DFT results

| Formula | Symmetry | System | Method | Remark | Result | measured |
|---|---|---|---|---|---|---|
| LiLa2AuO2Te2 | P-4m2 | - | PBEsol | - | compression modulus 67 GPa | - |
| HfZrSe3Te | P3m1 | -1.5% uniaxial strain along [1-100] | MVS | - | DOS within ~0.2 eV of EF 0.108 states/eV per atom | - |
| trigonal AlTiSi | P3_212 | - | PBEsol+DMFT | - | largest lasting magnetic moment of any d shell in the paramagnetic regime 0.196 μB; maximum short-time (τ = 0) d-shell moment 1.664 μB; quasiparticle mass enhancement factor m*/mb 1.151 | - |
| monoclinic Al2S2Te | C2/m | - | rVV10 | - | compression modulus 29 GPa | - |
| monoclinic ZnSiPSb | Cc | - | PBEsol | - | me* 0.37 m₀ | - |
| orthorhombic CuNiCo | Imm2 | - | HSE06 | doubtful: it relaxed to a cell whose proportions differ from the given one's by over 8% | ΔHf -0.03 eV per atom | - |
| orthorhombic Pb3SnC2Ge2 | Pmm2 | - | r²SCAN+SOC | - | volume per atom 24.1 Å^3/atom | - |
| monoclinic Ga2Sr2O5 | C2/m | - | r2SCAN | - | lowest zone-center optical phonon frequency (negative if imaginary) 108.3 cm^-1; average κL at 300 K 4.166 W m-1 K-1; average lattice thermal conductivity of the isotopically pure crystal at 300 K 4.173 W m-1 K-1 | - |
| orthorhombic Nb3B4 | Immm | -2.4% biaxial (100) strain at constant perpendicular cell length | r²SCAN+SOC | - | theoretical Eg 0.00 eV | unstrained Nb3B4 (Immm): band gap 0 eV (metallic, no gap) |
| PtTe2 | Fd-3m | - | HSE06 | - | theoretical lowest direct bandgap 0.961 eV | PtTe2 (1T monolayer, P-3m1): band gap 0.51 eV (monolayer, film, scanning tunneling spectroscopy) |
| monoclinic VCsS2 | C2/c | in the unit cell of CsVSe2 | LDA | - | net magnetic moment μ 0.17 μB/atom | - |
| cubic Hf3SiO8 | P-43m | - | PBEsol | - | lowest zone-center optical phonon frequency (negative if imaginary) 92.83 cm^-1; average κL at 300 K 6.463 W m-1 K-1; average lattice thermal conductivity of the isotopically pure crystal at 300 K 6.481 W m-1 K-1 | - |